{"compound": "Ce2Au2ZnGe", "space_group": "Pmc2_1, orthorhombic", "method": "r2SCAN meta-GGA", "calculated band gap [eV]": 0.0}
{"compound": "CoZnH3", "space_group": "Pm-3m", "method": "r2SCAN meta-GGA", "calculated band gap [eV]": 0.5}
{"compound": "KMo3Te3", "space_group": "P6_3/m, hexagonal", "method": "HSE06 hybrid DFT", "calculated band gap [eV]": 0.0}
{"compound": "Tl3PS4", "space_group": "P-421c", "method": "HSE06 hybrid DFT", "calculated band gap [eV]": 2.5, "experimental value": "Tl3PS4 (Pnma): band gap = 2.0 eV (from S K emission and absorption edges, error 0.2 eV, X-ray emission and absorption)"}
{"compound": "Sc3Ir5Ga2", "space_group": "R-3m", "method": "DFT (PBE)", "calculated band gap [eV]": 0.0}
{"compound": "Hf3TaO7N", "space_group": "P1", "method": "r2SCAN meta-GGA", "calculated band gap [eV]": 3.5}
{"compound": "LiBO2", "space_group": "P2_1/c, monoclinic", "method": "r2SCAN+rVV10", "calculated band gap [eV]": 6.5, "experimental value": "optical gap = 7.56 eV (vacuum-UV transmission cutoff)"}
{"compound": "Zn8(ClO4)(NO3)15", "space_group": "R3, rhombohedral", "method": "HSE06 hybrid DFT", "calculated band gap [eV]": 5.3}
{"compound": "MgIn2S4", "space_group": "P3m1", "method": "HSE06 hybrid DFT", "calculated band gap [eV]": 0.5}
{"compound": "ordered Sr0.2Ca0.8O", "space_group": "R-3m, rhombohedral", "method": "r2SCAN+U", "calculated band gap [eV]": 4.0}
{"compound": "Cr3ReB2", "space_group": "Fmm2, orthorhombic", "method": "r2SCAN meta-GGA", "calculated band gap [eV]": 0.0}
{"compound": "ZrOTe", "space_group": "P4/nmm", "method": "r2SCAN meta-GGA", "calculated band gap [eV]": 0.9}
{"compound": "Rb2SeBr6", "space_group": "Fm-3m, cubic", "system": "start: r²SCAN", "method": "GW (G₀W₀@r2SCAN)", "calculated band gap [eV]": 3.0}
{"compound": "Rb2CuCl4", "space_group": "Cmce, orthorhombic", "method": "r2SCAN+rVV10", "calculated band gap [eV]": 0.7}
{"compound": "HfFeRu4Ge2", "space_group": "P4/mmm, tetragonal", "method": "r2SCAN+rVV10", "calculated band gap [eV]": 0.0}
{"compound": "BiAlPoTe4", "space_group": "I-4, tetragonal", "method": "HSE06 hybrid DFT", "calculated band gap [eV]": 0.9}